DFT results

According to r2SCAN+rVV10, Ta7Mo2Sb in P4/nmm has a cell volume per atom of 18.2 Å^3/atom.
At the r2SCAN+rVV10 level, K2PdAs2 in Cmcm shows a cell volume per atom of 27.4 Å^3/atom.
According to r2SCAN meta-GGA, SrCdF4 in P4/mmm has a cell volume per atom of 14.5 Å^3/atom.
According to r2SCAN meta-GGA, Li2EuS2 in P-3m1 has a cell volume per atom of 19.7 Å^3/atom.
According to r2SCAN meta-GGA, TbRu2Si2 in I4/mmm has a cell volume per atom of 16.6 Å^3/atom. Measurements on TbRu2Si2 (I4/mmm) find a volume of 16.53 Å³/atom (diffraction).
According to r2SCAN meta-GGA, Np2N2Se in P-3m1 has a cell volume per atom of 17.8 Å^3/atom.
According to r2SCAN+rVV10, YBiO4 in C2/c has a cell volume per atom of 12.9 Å^3/atom.
At the r2SCAN+rVV10 level, ordered AgI0.5Br0.5 in R-3m shows a cell volume per atom of 25.8 Å^3/atom.
According to r2SCAN meta-GGA, SrHCl in P4/nmm has a cell volume per atom of 19.6 Å^3/atom. Experimentally, it has a volume of 19.55 Å³/atom (diffraction).
According to r2SCAN meta-GGA, ordered Ba0.5Ca0.5O in Pnma has a cell volume per atom of 17.6 Å^3/atom.
According to r2SCAN+rVV10, BeAu2I4 in I4_1/a has a cell volume per atom of 34.9 Å^3/atom.
At the HSE06 hybrid DFT level, ThNF in R-3m shows a cell volume per atom of 15.6 Å^3/atom.
According to r2SCAN meta-GGA, K2Cu9S6 in Pm has a cell volume per atom of 17.0 Å^3/atom.
At the r2SCAN meta-GGA level, SrCa2Sb2 in Pnma shows a cell volume per atom of 34.4 Å^3/atom.
According to r2SCAN meta-GGA, ZrCu2P2 in P-3m1 has a cell volume per atom of 15.4 Å^3/atom.
At the r2SCAN meta-GGA level, ReMn2Ir3 in P4/mmm shows a cell volume per atom of 14.0 Å^3/atom.